Simulation summary

With TPSS, we obtain for L12 TiIr3 (space group Pm-3m) (P = 2 GPa) a volume per atom of 14.3 Å³/atom. When TiIr3 (Pm-3m) at ambient pressure is measured, the volume is 14.21 Å³/atom (diffraction).
Calculations on Dy2CuGa (space group P4/mmm) (-2.25% uniaxial strain along [001]) with HSE06 (remark: not the ground state) yield a volume per atom of 21.9 Å³/atom.
Calculations on BiCN2F (space group Cmcm) with PBEsol yield a volume per atom of 12.6 Å³/atom.
Calculations on BaYMn4P4 (space group P4/mmm) (at 6 GPa) with PBEsol yield a volume per atom of 15.1 Å³/atom.
Calculations on Zr2HgAl (space group P4/mmm) with PBEsol yield a volume per atom of 19.6 Å³/atom.
Calculations on InAuS (space group R-3m) with PET-OMat-S (machine-learned potential) yield a volume per atom of 26.3 Å³/atom.
With PBEsol, we obtain for orthorhombic inverse perovskite Ca3SiO (space group Pnma) (-1.5% [100] uniaxial strain) a volume per atom of 20.1 Å³/atom. In experiments on unstrained Ca3SiO (Pnma), the volume is 20.98 Å³/atom (diffraction).
With r2SCAN, we obtain for Li3Ge (space group Fm-3m) a volume per atom of 14.9 Å³/atom.